DFT results

* PtPdSi₂ (Pmn2₁), under biaxial strain of +2.4% in the (100) plane: MACE-MPA-0 (machine-learned potential) energy relative to the unstrained cell 10.32 meV/atom, mean in-plane stress, positive in tension 4.510 GPa
* orthorhombic nickel germanide, under uniaxial strain of -1% in the [001] direction: PET-MAD-S 1.6 (machine-learned potential) volume 13.3 Å³ per atom [lab value: unstrained NiGe (Pnma): volume = 13.40 Å³/atom (diffraction)]
* WTiSSe₃ (P3m1): DFT (LDA) density of states within about 0.2 eV of the Fermi level 0.229 states/eV per atom
* Li2O (Fm-3m), +1.2% biaxial strain in the (001) plane: DFT (PBE) density 1.961 g/cm³, mean distance to the nearest neighbour 2.018 Å, shortest distance from Li to its first shell of neighbours 2.018 Å, longest distance from Li to its first shell of neighbours 2.018 Å, strain normal to the (001) plane -0.217 % [lab value: unstrained Li2O (Fm-3m): density = 2.013 g/cm³ (298 K)]
* LaIr3GeSi (P-6m2): DFT (r2SCAN) calculated band gap 0.00 eV
* C14 Laves phase CaLi₂: DFT (PBEsol) density of states within about 0.4 eV of the Fermi level 0.711 states/eV per atom, shear modulus (Hill average) 8.41 GPa, Young's modulus (Hill average) 21.51 GPa, elastic constant C11 28.29 GPa, elastic constant C12 11.59 GPa, elastic constant C13 8.88 GPa
* LiSbS₂ (C2/c), under biaxial strain of +0.5% in the (100) plane: optB88-vdW calculated band gap 0.00 eV
* La₂YAlO₆ (C2/m), at the lattice parameters of La₂ScAlO₆: DFT (r2SCAN) mean distance to the nearest neighbour 1.988 Å, mean distance from the Y site to its 6 nearest neighbours 2.159 Å